Calculated properties

According to HSEsol+SOC, CsScH2P2O8 (space group P21/c, No. 14) (ε_[100] = +4.5%, uniaxial) has a theoretical minimum direct energy gap of 6.797 eV.

At the r2SCAN meta-GGA level, VO2 (space group Fmm2, No. 42) shows a net magnetic moment μ of 0.28 μB/atom.

According to r2SCAN meta-GGA, MgLa2N (space group P63/mmc, No. 194) has an enthalpy of formation of -0.75 eV/atom.

At the r2SCAN meta-GGA level, InBiTe2 (space group C2/c, No. 15) shows a V/N of 34.8 Å3/atom.

According to r2SCAN meta-GGA, In2Si2S5O (space group Cm) has an enthalpy of formation of -0.89 eV/atom.

According to HSE06 hybrid DFT, NaYSSe (space group R3m) (+1.5% shear strain between [0001] and [1-100]) has a theoretical minimum direct energy gap of 3.828 eV, an optical transition energy (median) of 7.004 eV, a total energy per atom referenced to zero strain of 0.394 meV/atom and a τ_shear of 0.357 GPa.

At the MACE-MPA-0 (machine-learned potential) level, K3Na2AuO2Te (space group P-4m2) (+2% biaxial strain in the (001) plane) shows a total energy per atom referenced to zero strain of 3.061 meV/atom and a ⟨σ∥⟩ (tension positive) of 0.842 GPa.

At the TPSSh level, Sc2MnTeO8 (space group Cmmm, No. 65) (ferromagnetic (110) planes stacked antiferromagnetically) shows a theoretical Eg of 1.90 eV.

According to HSE06+D3, HfOI2 (space group R3m, No. 160) (at 1.5 gigapascals) has a V/N of 22.8 Å3/atom.

At the DFT-LDA level, AgAl2Se4 (space group P-42m, No. 111) (cell parameters taken from AgAl2Te4) shows a bulk modulus K of 14 GPa.

At the HSE06 hybrid DFT level, RuIn2 (space group P4/mmm, No. 123) shows an enthalpy of formation of -0.20 eV/atom.

In the lab, unstrained CuCN2 (Cmcm) shows a volume of 10.86 Å³/atom (diffraction). At the r2SCAN meta-GGA level, CuCN2 (space group R-3m, No. 166) (ε_[0001] = -1.5%, uniaxial) shows a V/N of 10.1 Å3/atom.

At the HSE12s+SOC level, Au3Ag6In2 (space group C2/m) shows a DOS near EF (about ±0.4 eV) of 0.239 states/eV per atom.

At the vdW-DF-cx level, TeAsI (space group C2, No. 5) shows a theoretical Eg of 0.59 eV.

At the r2SCAN+SOC level, HfRuGe (space group Pnma, No. 62) shows a DOS near EF (about ±0.4 eV) of 0.349 states/eV per atom.

According to DFT-LDA, SnSi7C2 (space group Cm, No. 8) has a theoretical Eg of 0.00 eV.